Simulation summary

Compound, Space group, System, Theory, Calculated band gap [eV], experimental value
InAuO2, P63/mmc, -1.2% axial strain in the [11-20] direction, DFT (PBEsol), 0.0, -
GeSi2, C2/m, -1.5% biaxial strain in the (001) plane, hybrid DFT (HSE06), 1.0, -
Ni2SSe, P-6m2, -, DFT (PBEsol), 0.0, -
AlY3O6, Cm, -, DFT (r2SCAN), 4.5, -
Nb3TiCN3, P4/mmm, +2% biaxial strain parallel to (001), DFT (PBEsol), 0.0, -
Cs3Cu8Se6, C2/m, -, DFT (PBEsol), 0.0, -
TiZrBa2O6, P4/mmm, -0.75% axial strain in the [110] direction, DFT (PBEsol), 1.8, "unstrained TiZrBa2O6 (alloy, Pm-3m): band gap 3.3 eV (diffuse reflectance)"
chi-Co3W, -, -, DFT (PBE), 0.0, -